[MACE-MPA-0 (machine-learned potential)] LuTaN2 (P63/mmc): average volume per atom = 11 A^3/atom
[rev-vdW-DF2] TlRbF2 (Pmmn), 2 + 2 superlattice: average volume per atom = 23 A^3/atom
[DFT-PBEsol] Ga2Ni4FeMn (P4/mmm): average volume per atom = 11 A^3/atom
[Stillinger-Weber (force field)] Hg3Cd3S4Se2 (P1), 1 + 1 superlattice: average volume per atom = 26 A^3/atom
[PET-OMat-S (machine-learned potential)] Tl2Ag2SeS (P4mm), 1 + 1 superlattice: average volume per atom = 26 A^3/atom
[DFT-HSE06] beta-cristobalite SiO2 (I-42d): average volume per atom = 15 A^3/atom; vs experiment: SiO2 (P3221): volume 12.56 Å³/atom (diffraction)
[DFT-PBEsol] Pt2Mo-type VNi2 (Immm): average volume per atom = 11 A^3/atom; vs experiment: volume 11.57 Å³/atom (diffraction)
[SCAN] SnMgN2 (Cm): average volume per atom = 14 A^3/atom
[DFT (LDA)] VGe2 (I4/mmm): average volume per atom = 14 A^3/atom
[HISS] In2Se (R-3m): average volume per atom = 27 A^3/atom
[PET-OMat-S (machine-learned potential)] Ga3Co2Mg2 (C2/m): average volume per atom = 16 A^3/atom
[DFT-r2SCAN] HgInAg6Mg4 (P2_1/m), 2 + 2 superlattice: average volume per atom = 18 A^3/atom